## La2CoSiO6 (space group P4/mmm, tetragonal)
DFT-PBEsol results
remark: doubtful
largest spin moment on one atom: 1.418 μB

## ordered Mg0.5Zn0.5O (space group P-4m2, tetragonal), +2% biaxial strain in the (001) plane, other dimensions held
HSE06@PBE results
computed band gap: 3.44 eV
experiment: Mg0.5Zn0.5O (alloy): band gap 4.5 eV (film)

## Ti4CdSnC2 (space group P-6m2, hexagonal)
DFT (LDA) results
density of states within about 0.2 eV of the Fermi level: 0.424 states/eV per atom

## ordered W0.5Mo0.5Se2 (space group P-6m2, hexagonal), +2% biaxial strain in the (0001) plane, other dimensions held
r²SCAN+D3(BJ) results
mean distance to the nearest neighbour: 2.544 Å
shortest distance from W to its first shell of neighbours: 2.546 Å
longest distance from W to its first shell of neighbours: 2.546 Å

## ordered HgS0.5Se0.25Te0.25 (space group P3m1, trigonal), -3% biaxial strain in the (11-20) plane
DFT-PBE results
strain normal to the (11-20) plane: 3.566 %

## NiInF5 (space group Cmcm, orthorhombic)
PBE+U results
net magnetic moment: 0.00 μB/atom

## TaW (space group Cmmm), -2.4% biaxial strain in the (100) plane
DFT-PBE results
lowest optical phonon at the zone centre (negative if imaginary): 144.8 cm⁻¹

## TiMoVN3 (space group Imm2, orthorhombic)
MACE-MPA-0 (machine-learned potential) results
volume: 9.4 Å³/atom

## Te2MoO9 (space group P-3m1, trigonal), at 6 GPa
DFT-PBEsol results
remark: doubtful
hole mass (harmonic mean over directions): 1.249 m_e

## Te3O5Se4 (space group Amm2, orthorhombic)
rev-vdW-DF2 results
density: 4.633 g/cm³
mean distance to the nearest neighbour: 2.092 Å
lattice constant a: 3.830 Å
lattice constant b: 7.816 Å
lattice constant c: 18.65 Å
mean distance from the Te site to its first shell of neighbours: 1.991 Å

## ZnCuIn4O8 (space group F-43m, cubic)
r²SCAN+D3(BJ) results
net magnetic moment: 0.07 μB/atom

## InGa2P3 (space group P63mc, hexagonal)
DFT-PBE results
volume: 22.7 Å³/atom

## wurtzite GaP (space group P63mc)
GFN1-xTB (tight binding) results
shear modulus (Hill average): 39.14 GPa
Young's modulus (Hill average): 98.77 GPa
elastic constant C11: 125.9 GPa
elastic constant C12: 46.27 GPa
elastic constant C13: 32.76 GPa
elastic constant C33: 146.5 GPa
experiment: GaP (F-43m): shear modulus 55.3 GPa (isotropic average of measured elastic constants), Young's modulus 140 GPa

## Hf2Zr4Ni3Pt3Ge6 (space group P-4m2, tetragonal), +1.5% shear strain between [100] and [001]
DFT-PBEsol results
hole mass (harmonic mean over directions): 0.499 m_e
energy relative to the unstrained cell: 1.036 meV/atom
shear stress: 1.244 GPa

## AuScO2 (space group P4/mmm)
r²SCAN+D3(BJ) results
density of states within about 0.2 eV of the Fermi level: 0.471 states/eV per atom
mean Fermi velocity: 2.558 10⁵ m/s

## WB4 (space group Immm, orthorhombic)
DFT-PBEsol results
remark: without LO-TO splitting
highest zone-center phonon frequency: 866 cm-1

## Ba3ZrTi2O9 (space group Cmm2, orthorhombic), at 5 GPa
DFT-PBEsol results
remark: doubtful
hole mass (harmonic mean over directions): 1.139 m_e

## ordered AlP0.25As0.5Sb0.25 (space group Cm, monoclinic)
PET-MAD-S 1.6+D3(BJ) (machine-learned potential) results
formation energy: -0.49 eV/atom

## ordered Sc2Se0.5S2.5, atomically thin sheet
DFT-PBE results
formation energy: -1.73 eV/atom

## In2AlN3 (space group Immm, orthorhombic), on the lattice of Sc2AlN3
DFT-PBEsol results
bulk modulus: 288 GPa

## HfSe2, atomically thin sheet, +0.8% biaxial strain in its plane
DFT-PBE results
lowest optical phonon at the zone centre (negative if imaginary): 89.95 cm⁻¹

## Ce3Ga (space group Pm-3m, cubic), at 0.5 GPa
MACE-MPA-0 (machine-learned potential) results
lowest optical phonon at the zone centre (negative if imaginary): 32.78 cm⁻¹

## BaMn2As2 (space group I4/mmm, tetragonal), spins alternating (001) planes
AM05 results
density of states within about 0.4 eV of the Fermi level: 0.779 states/eV per atom
largest spin moment on one atom: 2.049 μB
experiment: BaMn2As2 (tetragonal ThCr2Si2-type, I4/mmm): ordered moment 3.88 μB (for Mn, 10 K, neutron powder diffraction)

## ordered Si0.5Sn0.5 (space group Cm, monoclinic), +3% biaxial strain in the (001) plane, other dimensions held
revTPSS results
computed band gap: 0.00 eV

## ordered WS1.25Se0.75 (space group Pm, monoclinic)
HSE06@PBE results
computed smallest direct gap: 1.826 eV

## Be2ZnF6 (space group C222, orthorhombic), +0.8% biaxial strain in the (001) plane
DFT-r2SCAN results
longest distance from Be to its first shell of neighbours: 1.550 Å
strain normal to the (001) plane: -1.139 %

## CdMnSe2 (space group C2/m, monoclinic), -0.5% biaxial strain in the (010) plane
DFT-PBEsol results
longest distance from Se to its first shell of neighbours: 2.824 Å
strain normal to the (010) plane: 0.575 %

## LaYTa2O8 (space group P2)
HSE06@PBE results
computed smallest direct gap: 6.079 eV

## PtCuAl (space group F-43m)
PET-OMat-S (machine-learned potential) results
elastic constant C11: 127.9 GPa
elastic constant C12: 138.0 GPa
elastic constant C44: -17.19 GPa

## MnAu (space group Pm-3m, cubic), +0.5% uniaxial strain along [001]
DFT (LDA) results
density of states within about 0.4 eV of the Fermi level: 0.643 states/eV per atom
largest spin moment on one atom: 3.479 μB
energy relative to the unstrained cell: 0.014 meV/atom
uniaxial stress, positive in tension: 0.043 GPa
experiment: unstrained MnAu (phase not stated): ordered moment 4.6 μB (for Mn, neutron diffraction)

## ordered Ge1.5Si1.5N4 (space group Pm, monoclinic), -0.75% biaxial strain in the (001) plane
DFT-PBEsol results
remark: doubtful
hole mass (harmonic mean over directions): 1.430 m_e

## HfZrSnO6 (space group P3m1, trigonal), at 7.5 GPa
DFT-PBE results
volume: 10.8 Å³/atom